We ran DFT (PBEsol) on InAlGa2O6 (space group Cm) and found that its hole mass (harmonic mean over directions) is 1.177 m_e.
When SiC (phase not stated) is measured, the formation enthalpy is -65.3 kJ/mol (298 K, marked uncertain). When SiC (space group Imm2) is calculated with DFT-LDA, the formation energy is 0.48 eV/atom.
We ran DFT (PBEsol) on ordered In₁.₅Ga₀.₅O₃ (space group R3) ((0001) plane strained biaxially by -0.75%) and found that its strain normal to the (0001) plane is 0.751 %.
When Hg₃S₂Te (space group I4̄m2) is calculated with Stillinger-Weber (force field), the volume is 27.7 Å³/atom.
In experiments on Fe0.5Ni0.5 (alloy, Fm-3m), the saturation moment per atom is 1.65 μB (magnetisation). When NiFe (space group R3̄m) is calculated with PW91, the magnetic moment is 1.55 μB/atom.
We ran PET-OMat-S (machine-learned potential) on AgCu₂Al₃ (space group Fmm2) and found that its formation energy is -0.08 eV/atom.
When ZrGeO₄ (space group I4̄m2) (pressurized to 2 GPa) is calculated with DFT (PBE), the electron effective mass is 0.62 m_e.
We ran MACE-MPA-0+D3(BJ) (machine-learned potential) on ordered WS₁.₇₅Se₀.₂₅ (space group Pm) ((001) plane strained biaxially by -0.8%) and found that its volume is 17.9 Å³/atom.
We ran PBE+D3(BJ) on TiMoS4 (space group P-6m2) and found that its bulk modulus is 55 GPa.
When LaZn₂Pt₃ (space group Cmmm) (under uniaxial strain of -0.8% in the [010] direction) is calculated with DFT (PBE) (remark: doubtful: the k-mesh, or the interpolation on it, may be too coarse), the density of states within about 0.2 eV of the Fermi level is 0.534 states/eV per atom.
When ordered Zr₀.₅Ti₀.₅N (space group C2/m) is calculated with DFT (PBEsol), the volume is 10.6 Å³/atom.
Experiment gives Ga0.25Al0.75N (alloy, wurtzite, P63mc) a band gap of 5.25 eV (film, 300 K, deep-UV photoluminescence). We ran DFT (PBEsol) on ordered Ga₀.₂₅Al₀.₇₅N (space group Pm) (ordered, space group Pm, 38% unlike pairs) and found that its calculated band gap is 3.47 eV.
When W6AlSiC4 (space group P-6m2) (+2% uniaxial strain along [1-100], other dimensions held) is calculated with DFT (PBEsol), the density of states within about 0.4 eV of the Fermi level is 0.604 states/eV per atom, the energy relative to the unstrained cell is 6.103 meV/atom and the uniaxial stress, positive in tension is 8.019 GPa.
When double perovskite Cs₂NaBiI₆ is calculated with DFT (r2SCAN), the volume is 47.2 Å³/atom.
We ran HSE03 on Ba2TiSnO6 (space group P4/mmm) (at 8 GPa) and found that its calculated smallest direct gap is 4.275 eV.
We ran DFT-LDA on ScIn₂AlO₆ (space group Cm) and found that its volume is 11.4 Å³/atom.
When Ca₂SnO₄ (space group Pbam) (under uniaxial strain of -1% in the [001] direction) is calculated with DFT (PBE), the lowest optical phonon at the zone centre (negative if imaginary) is 100.2 cm⁻¹.
We ran PBE+D3(BJ) on MoSTe (space group R3m) ((0001) plane strained biaxially by +2.4%) and found that its lowest optical phonon at the zone centre (negative if imaginary) is 161.0 cm⁻¹.
When VFeZn12 (space group Cmmm) is calculated with DFT (PBE), the magnetic moment is 0.29 μB/atom.
We ran PET-OMat-S (machine-learned potential) on a sheet of Hf2TiSe6 (+1% uniaxial strain in its plane, at right angles to a shortest lattice vector) and found that its energy relative to the unstrained cell is 0.721 meV/atom and its uniaxial stress, positive in tension is 0.588 N/m.
When BN (space group Fmm2) ((010) plane strained biaxially by -3.6%) is calculated with optB88-vdW, the energy relative to the unstrained cell is 87.59 meV/atom and the mean in-plane stress, positive in tension is -47.45 GPa.
When TiNbSi₄ (space group Pmma) ((001) plane strained biaxially by -1.5%) is calculated with DFT (r2SCAN), the volume is 14.3 Å³/atom.
We ran PET-OMAD-S+D3(BJ) (machine-learned potential) on a sheet of Bi3Sb3SeS2Te6 (+0.8% biaxial strain in its plane) and found that its energy relative to the unstrained cell is 0.707 meV/atom and its mean in-plane stress, positive in tension is 0.468 N/m.
We ran PW91 on CoNi₂Si₆ (space group I4/mmm) and found that its density of states within about 0.2 eV of the Fermi level is 0.150 states/eV per atom.
We ran DFT (PBEsol) on MgHfZr2 (space group Pmm2) (at 2 GPa) and found that its calculated band gap is 0.00 eV.
We ran DFT (PBE) on InSbO2S2 (space group Cmmm) and found that its density is 5.094 g/cm³, its mean distance to the nearest neighbour is 2.221 Å, its lattice constant a is 6.761 Å, its lattice constant b is 9.141 Å, its lattice constant c is 3.510 Å and its mean distance from the Sb site to its 2 nearest neighbours is 2.066 Å.
We ran MACE-MPA-0 (machine-learned potential) on ordered Zr₀.₂₅Ti₀.₇₅O₂ (space group C222) and found that its volume is 12.6 Å³/atom.
When ordered In₀.₆₂₅Ga₀.₃₇₅S (space group C2) is calculated with DFT (PBEsol), the formation energy is -0.45 eV/atom.
We ran MACE-MPA-0 (machine-learned potential) on Ta₂W₃ (space group C2/m) and found that its bulk modulus is 306 GPa.
We ran r2SCAN+D3(BJ) on ZnO (space group P42/mnm) (remark: doubtful: it includes the strain energy of another functional's geometry) and found that its energy relative to the wurtzite structure is 37.81 meV/atom.
We ran DFT-LDA on CaCo₂O₄ (space group Pmmn) (remark: doubtful: it includes the strain energy of another functional's geometry) and found that its formation energy is -1.95 eV/atom.
When Ge₅SiP₆ (space group Cm) (under uniaxial strain of +1.2% in the [100] direction) is calculated with PBE+D3(BJ) (remark: doubtful: the gap is so narrow that the bands may be inverted), the electron effective mass is 0.30 m_e.